When Nb1 Rh1 Si1 [Pnma, No. 62] is calculated with PBE, the volume is 14.8 Å^3/atom. In the lab, it shows a volume of 14.48 Å³/atom (diffraction). When tantalum digermanide [I4/mmm, No. 139] is calculated with r2SCAN, the volume is 16.1 Å^3/atom. As measured, TaGe2 (P6222) has a volume of 15.79 Å³/atom (diffraction). When As1 Ir2 K1 Sb1 [P4/nmm, No. 129] is calculated with r2SCAN, the volume is 23.6 Å^3/atom. We ran r2SCAN+U on Rb2HgNiF6 [Fm-3m] and found that its volume is 15.8 Å^3/atom. When RbBeB3O6 [R3] is calculated with r2SCAN+rVV10, the volume is 12.2 Å^3/atom. We ran r2SCAN+U on BaLaMnMoO6 [R3] and found that its volume is 13.5 Å^3/atom. We ran r2SCAN on calcium perchlorate [Fddd, No. 70] and found that its volume is 12.0 Å^3/atom. Experiment gives Ca(ClO4)2 (Pbca) a volume of 13.46 Å³/atom (295 K, diffraction). We ran r2SCAN on Fe1 K3 O5 [I4/mcm, No. 140] and found that its volume is 16.6 Å^3/atom. When YZrSb [I4/mmm] is calculated with PBEsol, the volume is 24.4 Å^3/atom. When EuBi2O4 [C2/m] is calculated with r2SCAN+rVV10, the volume is 17.9 Å^3/atom. When ordered MnIn0.25Al0.75 [P4/mmm, No. 123] is calculated with r2SCAN, the volume is 15.0 Å^3/atom. When Ba1 Ca1 O4 Th1 [Cmc21, No. 36] is calculated with r2SCAN, the volume is 17.1 Å^3/atom.